Computed values

GaIrRhCa2 in No. 44
functional: r2SCAN
remark: metallic, and in good metals electrons carry most of the heat
B/G ratio: 2.37
P-wave velocity VP: 4.47 km/s
sound velocity vT (shear mode): 2.32 km/s
average sound velocity: 2.60 km/s
Debye temperature TD: 283 K
glass limit of κ_lat: 0.68 W/mK

TiRhCa2O6 in No. 14
functional: r2SCAN
B/G ratio: 2.19
P-wave velocity VP: 7.97 km/s
sound velocity vT (shear mode): 4.25 km/s
average sound velocity: 4.74 km/s
Debye temperature TD: 632 K
glass limit of κ_lat: 1.8 W/mK

Au3Ge2Bi2 in No. 12
functional: r2SCAN+rVV10
remark: metallic, and in good metals electrons carry most of the heat
B/G ratio: 5.84
P-wave velocity VP: 2.64 km/s
sound velocity vT (shear mode): 0.99 km/s
average sound velocity: 1.12 km/s
Debye temperature TD: 115 K
glass limit of κ_lat: 0.31 W/mK

ScB3O6 in No. 5
functional: r2SCAN
B/G ratio: 3.09
P-wave velocity VP: 6.74 km/s
sound velocity vT (shear mode): 3.20 km/s
average sound velocity: 3.61 km/s
Debye temperature TD: 476 K
glass limit of κ_lat: 1.4 W/mK

C22H30N4O6 in No. 2
functional: r2SCAN+rVV10
B/G ratio: 2.63
P-wave velocity VP: 3.72 km/s
sound velocity vT (shear mode): 1.87 km/s
average sound velocity: 2.10 km/s
Debye temperature TD: 306 K
glass limit of κ_lat: 1.0 W/mK

Ga4MnMgSe8 in No. 81
functional: r2SCAN+rVV10
B/G ratio: 1.89
P-wave velocity VP: 3.85 km/s
sound velocity vT (shear mode): 2.15 km/s
average sound velocity: 2.39 km/s
Debye temperature TD: 244 K
glass limit of κ_lat: 0.53 W/mK

CoMoNbTi in No. 216
functional: r2SCAN
remark: metallic, and in good metals electrons carry most of the heat
B/G ratio: 2.09
P-wave velocity VP: 6.11 km/s
sound velocity vT (shear mode): 3.30 km/s
average sound velocity: 3.68 km/s
Debye temperature TD: 445 K
glass limit of κ_lat: 1.2 W/mK

V4Ni2P3 in Amm2
functional: r2SCAN
remark: metallic, and in good metals electrons carry most of the heat
B/G ratio: 1.76
P-wave velocity VP: 7.29 km/s
sound velocity vT (shear mode): 4.15 km/s
average sound velocity: 4.61 km/s
Debye temperature TD: 601 K
glass limit of κ_lat: 1.7 W/mK

TiSiSe in No. 129
functional: r2SCAN
remark: metallic, and in good metals electrons carry most of the heat
B/G ratio: 1.16
P-wave velocity VP: 4.79 km/s
sound velocity vT (shear mode): 3.03 km/s
average sound velocity: 3.34 km/s
Debye temperature TD: 383 K
glass limit of κ_lat: 0.90 W/mK

Ga3Zr5S in No. 193
functional: r2SCAN
remark: metallic, and in good metals electrons carry most of the heat
B/G ratio: 1.56
P-wave velocity VP: 5.86 km/s
sound velocity vT (shear mode): 3.44 km/s
average sound velocity: 3.82 km/s
Debye temperature TD: 424 K
glass limit of κ_lat: 0.99 W/mK

Al in No. 166
functional: r2SCAN
remark: metallic, and in good metals electrons carry most of the heat
B/G ratio: 2.63
P-wave velocity VP: 6.97 km/s
sound velocity vT (shear mode): 3.50 km/s
average sound velocity: 3.92 km/s
Debye temperature TD: 463 K
glass limit of κ_lat: 1.2 W/mK
experiment: Al (Fm-3m): longitudinal speed of sound 6.4 km/s (plate (bulk) velocity), transverse speed of sound 3.04 km/s (polycrystal, 295 K), mean speed of sound 3.42 km/s (Debye average of CRC Handbook measured speeds), Debye temperature 385 K (calorimetric, fit at T near theta/2)

Au2Pd6V in No. 189
functional: r2SCAN
remark: metallic, and in good metals electrons carry most of the heat
B/G ratio: 3.82
P-wave velocity VP: 4.18 km/s
sound velocity vT (shear mode): 1.84 km/s
average sound velocity: 2.08 km/s
Debye temperature TD: 249 K
glass limit of κ_lat: 0.71 W/mK

CoFe3Y2Si4 in No. 115
functional: r2SCAN
remark: metallic, and in good metals electrons carry most of the heat
B/G ratio: 1.53
P-wave velocity VP: 6.41 km/s
sound velocity vT (shear mode): 3.79 km/s
average sound velocity: 4.20 km/s
Debye temperature TD: 506 K
glass limit of κ_lat: 1.3 W/mK

Zn3Pt4Mn in No. 139
functional: r2SCAN
remark: metallic, and in good metals electrons carry most of the heat
B/G ratio: 2.64
P-wave velocity VP: 4.37 km/s
sound velocity vT (shear mode): 2.19 km/s
average sound velocity: 2.46 km/s
Debye temperature TD: 301 K
glass limit of κ_lat: 0.83 W/mK

In4Pd2RhBa in No. 166
functional: r2SCAN
remark: metallic, and in good metals electrons carry most of the heat
B/G ratio: 2.17
P-wave velocity VP: 3.62 km/s
sound velocity vT (shear mode): 1.93 km/s
average sound velocity: 2.16 km/s
Debye temperature TD: 225 K
glass limit of κ_lat: 0.51 W/mK

SnAg5Sc6 in No. 71
functional: r2SCAN
remark: metallic, and in good metals electrons carry most of the heat
B/G ratio: 2.70
P-wave velocity VP: 4.53 km/s
sound velocity vT (shear mode): 2.25 km/s
average sound velocity: 2.53 km/s
Debye temperature TD: 275 K
glass limit of κ_lat: 0.67 W/mK

LaAu4Al8Si in P4mm
functional: r2SCAN
remark: metallic, and in good metals electrons carry most of the heat
B/G ratio: 2.14
P-wave velocity VP: 4.95 km/s
sound velocity vT (shear mode): 2.66 km/s
average sound velocity: 2.96 km/s
Debye temperature TD: 332 K
glass limit of κ_lat: 0.81 W/mK

CuNi3S8 in R-3
functional: r2SCAN
remark: metallic, and in good metals electrons carry most of the heat
B/G ratio: 1.48
P-wave velocity VP: 6.28 km/s
sound velocity vT (shear mode): 3.75 km/s
average sound velocity: 4.15 km/s
Debye temperature TD: 496 K
glass limit of κ_lat: 1.2 W/mK

Zr3Sr4O10 in No. 139
functional: r2SCAN
B/G ratio: 1.75
P-wave velocity VP: 7.05 km/s
sound velocity vT (shear mode): 4.01 km/s
average sound velocity: 4.46 km/s
Debye temperature TD: 542 K
glass limit of κ_lat: 1.4 W/mK

Ba2IrO4 in I41/acd
functional: r2SCAN
remark: metallic, and in good metals electrons carry most of the heat
B/G ratio: 2.36
P-wave velocity VP: 4.81 km/s
sound velocity vT (shear mode): 2.51 km/s
average sound velocity: 2.80 km/s
Debye temperature TD: 335 K
glass limit of κ_lat: 0.88 W/mK

ScZr2Nb in P4/mmm
functional: r2SCAN
remark: metallic, and in good metals electrons carry most of the heat
B/G ratio: 2.95
P-wave velocity VP: 4.54 km/s
sound velocity vT (shear mode): 2.19 km/s
average sound velocity: 2.47 km/s
Debye temperature TD: 261 K
glass limit of κ_lat: 0.63 W/mK

GaNa3S3 in No. 14
functional: r2SCAN
B/G ratio: 2.54
P-wave velocity VP: 4.16 km/s
sound velocity vT (shear mode): 2.12 km/s
average sound velocity: 2.37 km/s
Debye temperature TD: 250 K
glass limit of κ_lat: 0.59 W/mK

ScMo in Imma
functional: r2SCAN
remark: metallic, and in good metals electrons carry most of the heat
B/G ratio: 1.97
P-wave velocity VP: 5.44 km/s
sound velocity vT (shear mode): 2.99 km/s
average sound velocity: 3.34 km/s
Debye temperature TD: 371 K
glass limit of κ_lat: 0.89 W/mK

IrZr3S in No. 63
functional: r2SCAN
remark: metallic, and in good metals electrons carry most of the heat
B/G ratio: 2.13
P-wave velocity VP: 5.22 km/s
sound velocity vT (shear mode): 2.81 km/s
average sound velocity: 3.13 km/s
Debye temperature TD: 345 K
glass limit of κ_lat: 0.82 W/mK